{"formula": "Ca6SbP5", "sg": "P31m", "xc": "vdW-DF3-opt2", "computed lowest direct bandgap [eV]": 1.019}
{"formula": "Ni2 Rh1 W1", "sg": "I4/mmm", "case": "biaxially strained by -1% in the (100) plane", "xc": "hybrid DFT (HSE06)", "remark": "doubtful: the average over energy may be far from the value at the Fermi level itself, and can even change the other way", "density of states within about 0.2 eV of the Fermi energy [states/eV per atom]": 0.463}
{"formula": "B3 C1 Ni8", "sg": "P422", "case": "biaxially strained by -1.2% in the (110) plane", "xc": "HISS", "density of states within about 0.4 eV of the Fermi energy [states/eV per atom]": 0.325, "energy difference ΔE with respect to the unstrained lattice [meV per atom]": 3.524, "average in-plane stress (tensile positive) [GPa]": -5.776}
{"formula": "Ga1 Pt1 V1", "sg": "Cmcm", "case": "uniaxial [010] strain of -1.5%", "xc": "DFT (PBEsol)", "density of states within about 0.4 eV of the Fermi energy [states/eV per atom]": 0.886, "highest spin magnetic moment among all atomic sites [Bohr magnetons]": 1.253, "energy difference ΔE with respect to the unstrained lattice [meV per atom]": 2.347, "uniaxial tensile stress (negative in compression) [GPa]": -3.410}
{"formula": "Mg6 O8 Sn1", "sg": "Fm3̄m", "xc": "DFT (PBEsol)", "frequency of the lowest Γ-point optical mode (negative values denote imaginary frequencies) [1/cm]": 176.2, "mean clamped-ion dielectric constant": 3.269, "mean long-wavelength refractive index": 1.808, "double refraction (ne − no)": 0.000}
{"formula": "Mg1 Te1", "sg": "F4̄3m", "xc": "M06", "computed lowest direct bandgap [eV]": 4.079, "observed": "band gap = 3.5 eV (quoted in the Experimental column of Table 1)"}
{"formula": "Fe5 Si1", "sg": "P3̄m1", "case": "biaxially strained by +0.5% in the (0001) plane", "xc": "PET-OMat-S (machine-learned potential)", "energy difference ΔE with respect to the unstrained lattice [meV per atom]": 0.678, "average in-plane stress (tensile positive) [GPa]": 1.930}
{"formula": "Ti2Ni4ZnAl", "sg": "P-3m1", "case": "on the lattice of Hf2Ni4ZnAl", "xc": "WC", "density of states within about 0.2 eV of the Fermi energy [states/eV per atom]": 0.829}
{"formula": "Co3 Cu1 O1", "sg": "Pm3̄m", "xc": "DFT (PBEsol)", "density of states within about 0.2 eV of the Fermi energy [states/eV per atom]": 1.284, "DOS spin polarization near EF [%]": -87.04, "isotropic shear modulus μ (Hill approximation) [GPa]": 90.45, "Young's modulus (Voigt–Reuss–Hill average) [GPa]": 237.8, "elastic tensor component C11 [GPa]": 378.4, "elastic tensor component C12 [GPa]": 131.8}
{"formula": "periclase (MgO)", "xc": "optPBE-vdW", "isotropic shear modulus μ (Hill approximation) [GPa]": 124.5, "Young's modulus (Voigt–Reuss–Hill average) [GPa]": 294.6, "elastic tensor component C11 [GPa]": 285.4, "elastic tensor component C12 [GPa]": 89.66, "elastic tensor component C44 [GPa]": 146.3, "observed": "shear modulus = 130.8 GPa, Young's modulus = 310 GPa (ceramic, typical value), C11 = 294 GPa (cubic), C12 = 93 GPa (periclase, single crystal, 298 K, adiabatic), C44 = 154.6 GPa (rock-salt, single crystal, 293 K)"}
{"formula": "Co5 Zr1", "sg": "F4̄3m", "xc": "HSEsol", "magnetization M [μB/atom]": 1.38}
{"formula": "Au2 La1 Pt1", "sg": "C2/c", "xc": "DFT (r2SCAN)", "density of states within about 0.2 eV of the Fermi energy [states/eV per atom]": 0.368}
{"formula": "Co4GeSi", "sg": "P4/mmm", "xc": "PET-OMat-S (machine-learned potential)", "atomic volume [A^3/atom]": 12.8}
{"formula": "A15 V₃Pt", "sg": "Pm3̄n", "case": "uniaxial [111] strain of -2%", "xc": "DFT (PBEsol)", "density of states within about 0.2 eV of the Fermi energy [states/eV per atom]": 1.423, "energy difference ΔE with respect to the unstrained lattice [meV per atom]": 4.036, "uniaxial tensile stress (negative in compression) [GPa]": -4.761}
{"formula": "InNiGaF6", "sg": "P312", "xc": "AM05", "highest spin magnetic moment among all atomic sites [Bohr magnetons]": 1.639}
{"formula": "KRbU2O6", "sg": "Fm-3m", "xc": "DFT (r2SCAN)", "magnetization M [μB/atom]": 0.20}
{"formula": "La2MnPt3As4", "sg": "P-4m2", "case": "spins ferromagnetic", "xc": "SCAN+rVV10", "E_f [eV/atom]": -1.12}
{"formula": "InAg6Al", "sg": "P4/mmm", "xc": "SevenNet-l3i5 (machine-learned potential)", "E_f [eV/atom]": -0.05}
{"formula": "Ga3 Te4", "sg": "C2/m", "xc": "PET-OMat-S (machine-learned potential)", "E_f [eV/atom]": -0.21}
{"formula": "Ag2 Al6 Cu1 Ni1", "sg": "Amm2", "xc": "PET-OMat-S (machine-learned potential)", "remark": "without LO-TO splitting", "ω_max(Γ) [1/cm]": 361}
{"formula": "Co2 Fe1 Si1", "sg": "Fm3̄m", "xc": "BEEF-vdW", "bulk modulus [GPa]": 197}
{"formula": "Be1 Ga2 Te4", "sg": "I4̄", "case": "biaxially strained by -1% in the (001) plane", "xc": "DFT (r2SCAN)", "atomic volume [A^3/atom]": 28.6}
{"formula": "Pb3 S4 Zn1", "sg": "R3̄m", "xc": "DFT (PBEsol)", "atomic volume [A^3/atom]": 23.0}
{"formula": "Al2 Cu4 Ni1", "sg": "R3̄m", "case": "uniaxial [112̄0] strain of +0.8%", "xc": "DFT (r2SCAN)", "density of states within about 0.2 eV of the Fermi energy [states/eV per atom]": 0.355, "energy difference ΔE with respect to the unstrained lattice [meV per atom]": 0.212, "uniaxial tensile stress (negative in compression) [GPa]": 0.853}